Within SevenNet-0 (machine-learned potential), pyrite-type magnesium peroxide (-3% biaxial strain in the (001) plane) is found to have a softest optical mode frequency at q = 0 (negative if unstable) of 155.6 cm⁻¹.

Within DFT (r2SCAN), GaIn<sub>3</sub>Sb<sub>4</sub> (P-43m) is found to have a mean atomic volume of 34 Å³ per atom.

Hg<sub>4</sub>SSe<sub>3</sub> (R3m) was studied in DFT-LDA, where its mean atomic volume equals 27 Å³ per atom.

Ba<sub>3</sub>NiO<sub>4</sub> (I4/mmm) was studied in r²SCAN+rVV10 (remark: doubtful), where its conduction-band effective mass equals 0.77 m_0.

Within DFT (r2SCAN), CaIn<sub>2</sub>La<sub>4</sub>N<sub>2</sub>Sr (I4/mmm) is found to have a lattice parameter a of 7.259 Å, a lattice parameter c of 10.21 Å, a crystallographic density D<sub>x</sub> of 5.809 g/cm³, an avg. NN distance r<sub>NN</sub> of 2.757 Å, a minimum first-shell distance around Ca of 2.479 Å and a maximum first-shell Ca–neighbour separation r<sub>max</sub> of 2.479 Å.

Within WC, Mg3Hf2TiIr3Al3 (Imm2) (remark: doubtful: it includes the strain energy of another functional's geometry) is found to have a formation energy per atom of -0.6 eV/atom.

CaCu<sub>2</sub>O<sub>4</sub>Si (I-42m) was studied in DFT (r2SCAN) (remark: doubtful), where its reciprocal of the direction-averaged inverse hole effective mass equals 2.881 m_0.

Within DFT (PBEsol), Ge<sub>2</sub>Ru<sub>2</sub>Y (I4/mmm) is found to have a formation energy per atom of -0.7 eV/atom.

Ta<sub>2</sub>V (I4/mmm) was studied in DFT-LDA, where its mean atomic volume equals 16 Å³ per atom.

Within DFT (PBEsol), SrAsH (P21/m) is found to have a softest optical mode frequency at q = 0 (negative if unstable) of 60.10 cm⁻¹.

Within DFT (r2SCAN), Pb<sub>4</sub>S<sub>3</sub>Se (P4/mmm) is found to have a mean atomic volume of 27 Å³ per atom.

Within DFT (r2SCAN), Ca<sub>3</sub>MgTe<sub>4</sub> (Pm-3m) is found to have a longitudinal acoustic velocity (polycrystalline average) of 4.222 km/s, a polycrystalline transverse sound velocity of 2.491 km/s and a θ<sub>D</sub> from the mean sound velocity of 261.0 K.

Within DFT (PBEsol), diniobium nitride (R-3m) is found to have a computed bandgap energy of 0.0 eV. In experiments on Nb2N (phase not stated), the band gap is 0 eV (a metal, no gap).

BeMgTe<sub>4</sub>Zn<sub>2</sub> (P3m1) was studied in r²SCAN+D3(BJ)-ATM (remark: without LO-TO splitting), where its highest optical phonon frequency at Γ equals 463 cm⁻¹.

zinc telluride (P6<sub>4</sub>22) (+2.4% biaxial strain in the (11-20) plane, other dimensions held) was studied in DFT (r2SCAN) (remark: without LO-TO splitting), where its highest optical phonon frequency at Γ equals 175 cm⁻¹. In experiments on unstrained ZnTe (F-43m), the highest zone-centre phonon is 176.8 cm⁻¹ (inelastic neutron scattering at room temperature).

AgRbTe (P-6m2) was studied in DFT (r2SCAN), where its crystallographic density D<sub>x</sub> equals 5.101 g/cm³, its avg. NN distance r<sub>NN</sub> equals 3.118 Å, its lattice parameter a equals 4.799 Å, its lattice parameter c equals 5.238 Å and its mean distance between the rubidium site and the 12 closest atoms equals 3.813 Å.

Se<sub>6</sub>SnTi<sub>2</sub> (C2/m) was studied in revTPSS (remark: doubtful), where its N(E) within ~0.2 eV of E<sub>F</sub> equals 0.160 states/eV per atom.

HfN<sub>3</sub>Sc<sub>2</sub> (I4/mmm) was studied in DFT (r2SCAN), where its formation energy per atom equals -2.2 eV/atom.

NaOTl (R-3m) was studied in HSE06+D3, where its computed bandgap energy equals 2.1 eV.

Within HISS, AlIn<sub>4</sub>N<sub>5</sub> (Imm2) is found to have a conduction-band effective mass of 0.16 m_0.

Within MACE-MPA-0 (machine-learned potential), MgO<sub>4</sub>Sc<sub>2</sub> (Cmcm) (remark: without LO-TO splitting) is found to have a highest optical phonon frequency at Γ of 634 cm⁻¹.

Within vdW-DF-cx, BiF<sub>6</sub>K<sub>2</sub>Rb (R3) is found to have a bulk modulus K of 33 GPa.

Within DFT (PBEsol), BrClO<sub>4</sub>Pb<sub>2</sub>Sb<sub>2</sub> (Amm2) (+1.6% uniaxial strain along [001]) is found to have a static relative permittivity of 28.

Within r²SCAN+D3(BJ)-ATM, Na2Li2SrP2 (R-3m) is found to have a conduction-band effective mass of 0.42 m_0.